InAl₃N₃P [P3m1] was studied in DFT (PBEsol), where its volume equals 14 Å³ per atom.
Within DFT (PBEsol), NaAl₂S₃I [Cm] (-0.75% (001) biaxial strain) is found to have a volume of 26 Å³ per atom.
YSc4GaN6 [P-3m1] was studied in r2SCAN-L, where its volume equals 12 Å³ per atom.
Within HSE06 hybrid DFT, LuScHfC₂ [Imm2] is found to have a volume of 16 Å³ per atom.
In3Ga3Sb2P4 [Cm] was studied in DFT (PBEsol), where its volume equals 25 Å³ per atom.
cubic MnZrF6 [Fm-3m] (-0.5% biaxial strain in the (001) plane) was studied in HSE06 hybrid DFT, where its volume equals 17 Å³ per atom.
Measurements on ZrNi2 (Fd-3m) find a volume of 13.78 Å³/atom (diffraction). cubic Laves phase ZrNi₂ was studied in r2SCAN meta-GGA, where its volume equals 14 Å³ per atom.
InGaNAs [R3m] (-3% (0001) biaxial strain) was studied in MACE-MPA-0 (machine-learned potential), where its volume equals 19 Å³ per atom.
HfSi₂GeO₈ [Cmm2] (pressure: 4.5 GPa) was studied in r2SCAN meta-GGA, where its volume equals 9 Å³ per atom.
Within DFT (PBEsol), Si2C3 [I-4m2] (at 2.5 GPa) is found to have a volume of 9 Å³ per atom.
Co₄Ni [I4/m] was studied in HSE06 hybrid DFT (remark: doubtful: the cell isn't fully relaxed), where its volume equals 11 Å³ per atom.
Within r2SCAN+rVV10, rucklidgeite (PbBi₂Te₄) is found to have a volume of 35 Å³ per atom.